At the PBEsol level, TaMo2CN2 (#8) shows an average DOS within approximately ±0.2 eV of the Fermi level of 0.292 states/eV per atom, a shear modulus (VRH average) of 243.3 GPa, an isotropic Young's modulus in the Voigt–Reuss–Hill (VRH) scheme of 598.5 GPa, a ħω_p (directional average) of 3.931 eV, a mean ρ0 × λ over crystal directions of 15.20 10⁻¹⁶ Ω m² and a Poisson's ratio (Voigt–Reuss–Hill average) of 0.230.
At the MACE-MPA-0 (machine-learned potential) level, Au3In4 (#166) shows a single-crystal elastic constant C44 of 8.16 GPa, a Poisson's ratio (Voigt–Reuss–Hill average) of 0.426, a polycrystalline longitudinal elastic wave velocity vl of 2.218 km s⁻¹, a vt (polycrystal) of 0.795 km s⁻¹ and a Debye temperature ΘD from the average sound velocity of 93.63 K.
In experiments on KNbO3 (orthorhombic perovskite, Amm2), the highest zone-centre phonon is 602 cm⁻¹ (ceramic, 300 K, Raman scattering). At the HSE06 level, KNbO3 (potassium niobate) (#99) (remark: without LO-TO splitting) shows a top zone-centre optical mode of 663 cm-1.
At the r2SCAN level, CuPd3Ni4 (R-3m) shows a density of 10.15 g/cm^3, a mean NN distance of 2.599 Å, a lattice parameter along the a axis of 5.256 Å, a unit cell dimension c of 12.66 Å, a mean separation ⟨d⟩ between palladium and its 12 closest neighbors of 2.614 Å and a mean separation ⟨d⟩ between copper and its 12 closest neighbors of 2.614 Å.
At the HSE06 level, WVTiC3 (#174) shows a mean atomic volume of 10.1 Å³ per atom.
According to DD-r²SCANH, PbBiO2F (#11) (+1.5% strain along [001], no Poisson relaxation) has a calculated energy gap of 4.04 eV.
According to HSE06, WRuCu2 (#63) has a mean atomic volume of 13.3 Å³ per atom.
At the PET-OMat-S (machine-learned potential) level, Ir2NiGa (#123) shows a shear modulus (VRH average) of 79.07 GPa, an isotropic Young's modulus in the Voigt–Reuss–Hill (VRH) scheme of 213.2 GPa, a single-crystal elastic constant C11 of 390.8 GPa, a single-crystal elastic constant C12 of 97.06 GPa, a single-crystal elastic constant C13 of 214.5 GPa and a single-crystal elastic constant C33 of 269.8 GPa.